Simulation summary

Compound	Symmetry	Theory	Mean atomic volume [Å^3/atom]	lab value
Al4Sb3N	P-43m	DFT-PBE	23.5	-
HfO2	Pca21	PET-OMAD-S (machine-learned potential)	10.9	HfO2 (P21/c): volume = 11.53 Å³/atom (diffraction)